[r2SCAN meta-GGA] intermetallic MgTiAu2 [Fm-3m, #225]: V/N = 17.1 Å³ per atom
[r²SCANh] Cu16Cd7GeSi8Se24S8 [Cm]: V/N = 21.5 Å³ per atom
[r2SCAN meta-GGA] iron scandium selenide Fe2ScSe4 [P-1, #2]: V/N = 21.6 Å³ per atom
[r2SCAN meta-GGA] rock-salt scandium monoselenide [Fm-3m, #225], non-spin-polarized: V/N = 20.4 Å³ per atom; vs experiment: ScSe (Fm-3m): volume 20.09 Å³/atom (diffraction)
[r2SCAN meta-GGA] hafnium iridium nitride Hf2IrN2 [I4/mmm, #139]: V/N = 12.3 Å³ per atom
[r²SCAN+U] chromium niobium oxide Cr2NbO6 [P42/mnm, #136]: V/N = 10.4 Å³ per atom
[r²SCAN+rVV10] ErBiTe3 [R3m]: V/N = 34.0 Å³ per atom
[HSE06 hybrid DFT] Be8Si7CAs4P12 [P1, #1]: V/N = 16.5 Å³ per atom
[r2SCAN meta-GGA] zinc niobium tungsten nitride Zn18NbW17N36 [P-6m2, #187]: V/N = 9.9 Å³ per atom
[r2SCAN meta-GGA] intermetallic Zr6FeSn2 [P-62m, #189]: V/N = 21.6 Å³ per atom
[r2SCAN meta-GGA] intermetallic HoNi5Zn7 [Imm2, #44]: V/N = 13.4 Å³ per atom
[r2SCAN meta-GGA] Sr3Ge2O7 [I4/mmm, #139]: V/N = 12.1 Å³ per atom
[r²SCAN+U] triclinic bismuth nickelate: V/N = 11.8 Å³ per atom
[r2SCAN meta-GGA] ordered Ga0.5Al0.5N [P3m1, #156]: V/N = 10.9 Å³ per atom
[HSE06 hybrid DFT] stannite-type Cu2ZnGeTe4: V/N = 27.5 Å³ per atom
[r²SCAN+rVV10] indium hafnium nitride InHf3N2 [P63/mmc, #194]: V/N = 14.8 Å³ per atom